CaCO$_3$ (space group P6$_3$/mmc, hexagonal) by r2SCAN, harmonic → lowest optical phonon frequency ω$_{opt}$(Γ) in r2SCAN (< 0 if imaginary) -83 cm⁻¹, highest Γ-point phonon frequency without LO-TO splitting (r2SCAN) 1422 cm⁻¹, r2SCAN minimum phonon frequency ω$_{min}$ over cell-doubling modes (< 0 if imaginary) -72 cm⁻¹, softest unstable phonon frequency calculated with the r2SCAN functional (negative, or 0 if there is none) -83 cm⁻¹, maximum phonon frequency (r2SCAN) 1586 cm⁻¹; vs lab value: CaCO3 (Pnma): highest zone-centre phonon = 1575 cm⁻¹ (298 K, Raman spectroscopy)
MgCo$_2$Be$_8$Si (space group P$\bar{4}$m2, tetragonal) by r2SCAN, harmonic → lowest optical phonon frequency ω$_{opt}$(Γ) in r2SCAN (< 0 if imaginary) 186 cm⁻¹, highest Γ-point phonon frequency without LO-TO splitting (r2SCAN) 898 cm⁻¹, r2SCAN minimum phonon frequency ω$_{min}$ over cell-doubling modes (< 0 if imaginary) 142 cm⁻¹, softest unstable phonon frequency calculated with the r2SCAN functional (negative, or 0 if there is none) 0 cm⁻¹, maximum phonon frequency (r2SCAN) 898 cm⁻¹, avg. phonon freq. (DFT, r2SCAN) 459 cm⁻¹
ordered Mg$_{0.25}$Zn$_{0.75}$O (space group I4/mmm, tetragonal) by r2SCAN, harmonic → lowest optical phonon frequency ω$_{opt}$(Γ) in r2SCAN (< 0 if imaginary) 153 cm⁻¹, highest Γ-point phonon frequency without LO-TO splitting (r2SCAN) 492 cm⁻¹, r2SCAN minimum phonon frequency ω$_{min}$ over cell-doubling modes (< 0 if imaginary) 115 cm⁻¹, softest unstable phonon frequency calculated with the r2SCAN functional (negative, or 0 if there is none) 0 cm⁻¹, maximum phonon frequency (r2SCAN) 597 cm⁻¹, avg. phonon freq. (DFT, r2SCAN) 301 cm⁻¹
Ni$_{12}$Al$_{11}$Si (space group P3, trigonal) by r2SCAN, harmonic → lowest optical phonon frequency ω$_{opt}$(Γ) in r2SCAN (< 0 if imaginary) 141 cm⁻¹, highest Γ-point phonon frequency without LO-TO splitting (r2SCAN) 416 cm⁻¹, r2SCAN minimum phonon frequency ω$_{min}$ over cell-doubling modes (< 0 if imaginary) 81 cm⁻¹, softest unstable phonon frequency calculated with the r2SCAN functional (negative, or 0 if there is none) 0 cm⁻¹, maximum phonon frequency (r2SCAN) 417 cm⁻¹, avg. phonon freq. (DFT, r2SCAN) 257 cm⁻¹
Ti2ReIr (space group Fm-3m) by r2SCAN, harmonic → lowest optical phonon frequency ω$_{opt}$(Γ) in r2SCAN (< 0 if imaginary) 180 cm⁻¹, highest Γ-point phonon frequency without LO-TO splitting (r2SCAN) 299 cm⁻¹, r2SCAN minimum phonon frequency ω$_{min}$ over cell-doubling modes (< 0 if imaginary) 129 cm⁻¹, softest unstable phonon frequency calculated with the r2SCAN functional (negative, or 0 if there is none) 0 cm⁻¹, maximum phonon frequency (r2SCAN) 395 cm⁻¹, avg. phonon freq. (DFT, r2SCAN) 209 cm⁻¹
B2 BaSe by r2SCAN+rVV10, harmonic → lowest optical phonon frequency ω$_{opt}$(Γ) in r2SCAN (< 0 if imaginary) 87 cm⁻¹, highest Γ-point phonon frequency without LO-TO splitting (r2SCAN) 87 cm⁻¹, r2SCAN minimum phonon frequency ω$_{min}$ over cell-doubling modes (< 0 if imaginary) 15 cm⁻¹, softest unstable phonon frequency calculated with the r2SCAN functional (negative, or 0 if there is none) 0 cm⁻¹, maximum phonon frequency (r2SCAN) 171 cm⁻¹, avg. phonon freq. (DFT, r2SCAN) 91 cm⁻¹; vs lab value: BaSe (Fm-3m): highest zone-centre phonon = 100 cm⁻¹ (infrared reflection TO mode)
trigonal RbK₅Si₆B₁₈ (space group P3m1, No. 156) by r2SCAN, harmonic → lowest optical phonon frequency ω$_{opt}$(Γ) in r2SCAN (< 0 if imaginary) 90 cm⁻¹, highest Γ-point phonon frequency without LO-TO splitting (r2SCAN) 1031 cm⁻¹, r2SCAN minimum phonon frequency ω$_{min}$ over cell-doubling modes (< 0 if imaginary) 49 cm⁻¹, softest unstable phonon frequency calculated with the r2SCAN functional (negative, or 0 if there is none) 0 cm⁻¹, maximum phonon frequency (r2SCAN) 1031 cm⁻¹, avg. phonon freq. (DFT, r2SCAN) 493 cm⁻¹
MgSe (space group P4$_2$22, tetragonal) by r2SCAN, harmonic → lowest optical phonon frequency ω$_{opt}$(Γ) in r2SCAN (< 0 if imaginary) 39 cm⁻¹, highest Γ-point phonon frequency without LO-TO splitting (r2SCAN) 405 cm⁻¹, r2SCAN minimum phonon frequency ω$_{min}$ over cell-doubling modes (< 0 if imaginary) -32 cm⁻¹, softest unstable phonon frequency calculated with the r2SCAN functional (negative, or 0 if there is none) -32 cm⁻¹, maximum phonon frequency (r2SCAN) 405 cm⁻¹
HPC-Bi$_2$O$_3$ by r2SCAN, harmonic → lowest optical phonon frequency ω$_{opt}$(Γ) in r2SCAN (< 0 if imaginary) -79 cm⁻¹, highest Γ-point phonon frequency without LO-TO splitting (r2SCAN) 547 cm⁻¹, r2SCAN minimum phonon frequency ω$_{min}$ over cell-doubling modes (< 0 if imaginary) -69 cm⁻¹, softest unstable phonon frequency calculated with the r2SCAN functional (negative, or 0 if there is none) -79 cm⁻¹, maximum phonon frequency (r2SCAN) 612 cm⁻¹
ZrOsSi (space group P-62m) by r2SCAN, harmonic → lowest optical phonon frequency ω$_{opt}$(Γ) in r2SCAN (< 0 if imaginary) 98 cm⁻¹, highest Γ-point phonon frequency without LO-TO splitting (r2SCAN) 403 cm⁻¹, r2SCAN minimum phonon frequency ω$_{min}$ over cell-doubling modes (< 0 if imaginary) -70 cm⁻¹, softest unstable phonon frequency calculated with the r2SCAN functional (negative, or 0 if there is none) -70 cm⁻¹, maximum phonon frequency (r2SCAN) 421 cm⁻¹
LiSc$_3$Ga$_2$H$_4$ (space group P4/mmm, tetragonal) by r2SCAN, harmonic → lowest optical phonon frequency ω$_{opt}$(Γ) in r2SCAN (< 0 if imaginary) 107 cm⁻¹, highest Γ-point phonon frequency without LO-TO splitting (r2SCAN) 1241 cm⁻¹, r2SCAN minimum phonon frequency ω$_{min}$ over cell-doubling modes (< 0 if imaginary) -32 cm⁻¹, softest unstable phonon frequency calculated with the r2SCAN functional (negative, or 0 if there is none) -32 cm⁻¹, maximum phonon frequency (r2SCAN) 1293 cm⁻¹
Hf$_3$GeC$_2$ (space group P6$_3$/mmc, hexagonal) by r2SCAN, harmonic → lowest optical phonon frequency ω$_{opt}$(Γ) in r2SCAN (< 0 if imaginary) 47 cm⁻¹, highest Γ-point phonon frequency without LO-TO splitting (r2SCAN) 623 cm⁻¹, r2SCAN minimum phonon frequency ω$_{min}$ over cell-doubling modes (< 0 if imaginary) 29 cm⁻¹, softest unstable phonon frequency calculated with the r2SCAN functional (negative, or 0 if there is none) 0 cm⁻¹, maximum phonon frequency (r2SCAN) 649 cm⁻¹, avg. phonon freq. (DFT, r2SCAN) 293 cm⁻¹
PrH3 (space group Fm-3m) by r2SCAN, harmonic → lowest optical phonon frequency ω$_{opt}$(Γ) in r2SCAN (< 0 if imaginary) -206 cm⁻¹, highest Γ-point phonon frequency without LO-TO splitting (r2SCAN) 998 cm⁻¹, r2SCAN minimum phonon frequency ω$_{min}$ over cell-doubling modes (< 0 if imaginary) -444 cm⁻¹, softest unstable phonon frequency calculated with the r2SCAN functional (negative, or 0 if there is none) -444 cm⁻¹, maximum phonon frequency (r2SCAN) 1186 cm⁻¹
Zn2Ti3O8 (space group P-4) by r2SCAN, harmonic → lowest optical phonon frequency ω$_{opt}$(Γ) in r2SCAN (< 0 if imaginary) 89 cm⁻¹, highest Γ-point phonon frequency without LO-TO splitting (r2SCAN) 899 cm⁻¹, r2SCAN minimum phonon frequency ω$_{min}$ over cell-doubling modes (< 0 if imaginary) 34 cm⁻¹, softest unstable phonon frequency calculated with the r2SCAN functional (negative, or 0 if there is none) 0 cm⁻¹, maximum phonon frequency (r2SCAN) 931 cm⁻¹, avg. phonon freq. (DFT, r2SCAN) 379 cm⁻¹
LaAlO3 (space group C2/c) by r2SCAN, harmonic → lowest optical phonon frequency ω$_{opt}$(Γ) in r2SCAN (< 0 if imaginary) 81 cm⁻¹, highest Γ-point phonon frequency without LO-TO splitting (r2SCAN) 907 cm⁻¹, r2SCAN minimum phonon frequency ω$_{min}$ over cell-doubling modes (< 0 if imaginary) 59 cm⁻¹, softest unstable phonon frequency calculated with the r2SCAN functional (negative, or 0 if there is none) 0 cm⁻¹, maximum phonon frequency (r2SCAN) 907 cm⁻¹, avg. phonon freq. (DFT, r2SCAN) 384 cm⁻¹
Zr$_2$Ge (space group I4/mcm, tetragonal) by r2SCAN, harmonic → lowest optical phonon frequency ω$_{opt}$(Γ) in r2SCAN (< 0 if imaginary) 131 cm⁻¹, highest Γ-point phonon frequency without LO-TO splitting (r2SCAN) 257 cm⁻¹, r2SCAN minimum phonon frequency ω$_{min}$ over cell-doubling modes (< 0 if imaginary) 90 cm⁻¹, softest unstable phonon frequency calculated with the r2SCAN functional (negative, or 0 if there is none) 0 cm⁻¹, maximum phonon frequency (r2SCAN) 257 cm⁻¹, avg. phonon freq. (DFT, r2SCAN) 172 cm⁻¹
In4C4PH12ClF12 (space group F-43m) by r2SCAN, harmonic → lowest optical phonon frequency ω$_{opt}$(Γ) in r2SCAN (< 0 if imaginary) 50 cm⁻¹, highest Γ-point phonon frequency without LO-TO splitting (r2SCAN) 3214 cm⁻¹, r2SCAN minimum phonon frequency ω$_{min}$ over cell-doubling modes (< 0 if imaginary) 30 cm⁻¹, softest unstable phonon frequency calculated with the r2SCAN functional (negative, or 0 if there is none) 0 cm⁻¹, maximum phonon frequency (r2SCAN) 3215 cm⁻¹, avg. phonon freq. (DFT, r2SCAN) 792 cm⁻¹
BaC$_2$ (space group R$\bar{3}$m, rhombohedral) by r2SCAN, harmonic → lowest optical phonon frequency ω$_{opt}$(Γ) in r2SCAN (< 0 if imaginary) 157 cm⁻¹, highest Γ-point phonon frequency without LO-TO splitting (r2SCAN) 1872 cm⁻¹, r2SCAN minimum phonon frequency ω$_{min}$ over cell-doubling modes (< 0 if imaginary) 42 cm⁻¹, softest unstable phonon frequency calculated with the r2SCAN functional (negative, or 0 if there is none) 0 cm⁻¹, maximum phonon frequency (r2SCAN) 1878 cm⁻¹, avg. phonon freq. (DFT, r2SCAN) 364 cm⁻¹; vs lab value: BaC2 (I4/mmm): highest zone-centre phonon = 1831 cm⁻¹ (powder, Raman)
Ti$_8$OsCu$_2$Te (space group C2/m, monoclinic), element: Cu by r2SCAN+rVV10, harmonic → lowest optical phonon frequency ω$_{opt}$(Γ) in r2SCAN (< 0 if imaginary) 65 cm⁻¹, highest Γ-point phonon frequency without LO-TO splitting (r2SCAN) 333 cm⁻¹, r2SCAN minimum phonon frequency ω$_{min}$ over cell-doubling modes (< 0 if imaginary) 49 cm⁻¹, softest unstable phonon frequency calculated with the r2SCAN functional (negative, or 0 if there is none) 0 cm⁻¹, maximum phonon frequency (r2SCAN) 342 cm⁻¹, avg. phonon freq. (DFT, r2SCAN) 191 cm⁻¹
DyVO$_4$ (space group I4$_1$/a, tetragonal) by r2SCAN, harmonic → lowest optical phonon frequency ω$_{opt}$(Γ) in r2SCAN (< 0 if imaginary) 117 cm⁻¹, highest Γ-point phonon frequency without LO-TO splitting (r2SCAN) 850 cm⁻¹, r2SCAN minimum phonon frequency ω$_{min}$ over cell-doubling modes (< 0 if imaginary) 77 cm⁻¹, softest unstable phonon frequency calculated with the r2SCAN functional (negative, or 0 if there is none) 0 cm⁻¹, maximum phonon frequency (r2SCAN) 921 cm⁻¹, avg. phonon freq. (DFT, r2SCAN) 386 cm⁻¹; vs lab value: highest zone-centre phonon = 825 cm⁻¹ (Raman)
Sr2Ta4H13 (space group F-43m) by r2SCAN, harmonic → lowest optical phonon frequency ω$_{opt}$(Γ) in r2SCAN (< 0 if imaginary) -72 cm⁻¹, highest Γ-point phonon frequency without LO-TO splitting (r2SCAN) 1773 cm⁻¹, r2SCAN minimum phonon frequency ω$_{min}$ over cell-doubling modes (< 0 if imaginary) -310 cm⁻¹, softest unstable phonon frequency calculated with the r2SCAN functional (negative, or 0 if there is none) -310 cm⁻¹, maximum phonon frequency (r2SCAN) 1773 cm⁻¹
Sr$_2$Ge$_2$Si (space group C2/m, monoclinic) by r2SCAN, harmonic → lowest optical phonon frequency ω$_{opt}$(Γ) in r2SCAN (< 0 if imaginary) 79 cm⁻¹, highest Γ-point phonon frequency without LO-TO splitting (r2SCAN) 436 cm⁻¹, r2SCAN minimum phonon frequency ω$_{min}$ over cell-doubling modes (< 0 if imaginary) 34 cm⁻¹, softest unstable phonon frequency calculated with the r2SCAN functional (negative, or 0 if there is none) 0 cm⁻¹, maximum phonon frequency (r2SCAN) 446 cm⁻¹, avg. phonon freq. (DFT, r2SCAN) 151 cm⁻¹
Tl$_2$S (space group P6$_3$/mmc, hexagonal) by r2SCAN+rVV10, harmonic → lowest optical phonon frequency ω$_{opt}$(Γ) in r2SCAN (< 0 if imaginary) 17 cm⁻¹, highest Γ-point phonon frequency without LO-TO splitting (r2SCAN) 253 cm⁻¹, r2SCAN minimum phonon frequency ω$_{min}$ over cell-doubling modes (< 0 if imaginary) -29 cm⁻¹, softest unstable phonon frequency calculated with the r2SCAN functional (negative, or 0 if there is none) -29 cm⁻¹, maximum phonon frequency (r2SCAN) 257 cm⁻¹
MgGeO$_2$(OH)$_2$ (space group Cm, monoclinic) by r2SCAN+rVV10, harmonic → lowest optical phonon frequency ω$_{opt}$(Γ) in r2SCAN (< 0 if imaginary) 178 cm⁻¹, highest Γ-point phonon frequency without LO-TO splitting (r2SCAN) 2554 cm⁻¹, r2SCAN minimum phonon frequency ω$_{min}$ over cell-doubling modes (< 0 if imaginary) 110 cm⁻¹, softest unstable phonon frequency calculated with the r2SCAN functional (negative, or 0 if there is none) 0 cm⁻¹, maximum phonon frequency (r2SCAN) 2755 cm⁻¹, avg. phonon freq. (DFT, r2SCAN) 727 cm⁻¹
Co3Ni (space group P63/mmc) by r2SCAN, harmonic → lowest optical phonon frequency ω$_{opt}$(Γ) in r2SCAN (< 0 if imaginary) 131 cm⁻¹, highest Γ-point phonon frequency without LO-TO splitting (r2SCAN) 296 cm⁻¹, r2SCAN minimum phonon frequency ω$_{min}$ over cell-doubling modes (< 0 if imaginary) 111 cm⁻¹, softest unstable phonon frequency calculated with the r2SCAN functional (negative, or 0 if there is none) 0 cm⁻¹, maximum phonon frequency (r2SCAN) 311 cm⁻¹, avg. phonon freq. (DFT, r2SCAN) 216 cm⁻¹